Volume: calculated and measured

K7CaLu2B15O30 (R32)
- calculated, r2SCAN: 13.53 Å³/atom
- experiment: 13.51 Å³/atom (296 K, diffraction)

RbVBr3 (P63cm)
- calculated, r²SCAN+U+rVV10: 29.62 Å³/atom
- experiment: 29.30 Å³/atom (diffraction)

Cu2MgV2O8 (P21/c)
- calculated, r²SCAN+U: 11.86 Å³/atom
- calculated, r2SCAN: 11.82 Å³/atom
- experiment: 11.92 Å³/atom (diffraction)

BiCu6Se6 (Pnma)
- calculated, r2SCAN: 19.96 Å³/atom
- experiment: 20.06 Å³/atom (diffraction)

CsTmZnSe3 (Cmcm)
- calculated, r2SCAN: 29.86 Å³/atom
- calculated, r²SCAN+rVV10: 28.91 Å³/atom
- experiment: 29.27 Å³/atom (153 K, diffraction)

KYC8O8 (P4/mcc)
- calculated, r2SCAN: 12.35 Å³/atom
- calculated, the RPA on the volume (on r²SCAN's orbitals): 12.12 Å³/atom
- experiment: 12.43 Å³/atom (diffraction)

C14H20N2NiO8S2 (P-1)
- calculated, r²SCAN+rVV10: 9.11 Å³/atom
- experiment: 9.72 Å³/atom (296 K, diffraction)

In2Se3 (R-3m)
- calculated, HSE06+D3: 24.13 Å³/atom
- experiment: 27.85 Å³/atom (diffraction)

K2Te2 (P63/mmc)
- calculated, HSE06: 42.75 Å³/atom
- calculated, PBEsol: 40.03 Å³/atom
- calculated, PBE: 43.14 Å³/atom
- experiment: 42.70 Å³/atom (diffraction)

Cs2Hg3I8·H2O (Cm)
- calculated, r²SCAN+rVV10: 36.5 Å³/atom
- experiment: 36.67 Å³/atom (296 K, diffraction)

BiB3O6 (C2)
- calculated, r²SCAN+rVV10: 10.81 Å³/atom
- experiment: 11.13 Å³/atom (diffraction)

2H-CuFeO2 (P63/mmc)
- calculated, PBE: 11.61 Å³/atom
- calculated, r2SCAN: 11.32 Å³/atom
- calculated, r²SCAN+U: 11.43 Å³/atom
- experiment: 11.42 Å³/atom (diffraction)

C16H14CoN4O2S2 (P-1)
- calculated, r²SCAN+rVV10: 10.73 Å³/atom
- experiment: 11.77 Å³/atom (293 K, diffraction)

TiSe (P63/mmc)
- calculated, r2SCAN: 17.15 Å³/atom
- calculated, HSE06: 16.65 Å³/atom
- calculated, PBE: 17.27 Å³/atom
- experiment: 17.06 Å³/atom (diffraction)

EuIBr (Pnma)
- calculated, r²SCAN+rVV10: 31.92 Å³/atom
- calculated, PBE+U: 33.91 Å³/atom
- calculated, PBE: 33.26 Å³/atom
- experiment: 32.41 Å³/atom (293 K, diffraction)

C5H5BrClN (Pca21)
- calculated, PET-OMat-S+D3(BJ) (machine-learned potential): 12.64 Å³/atom
- calculated, r²SCAN+rVV10: 12.21 Å³/atom
- calculated, r²SCAN+D3(BJ): 12.35 Å³/atom
- experiment: 12.89 Å³/atom (297 K, diffraction)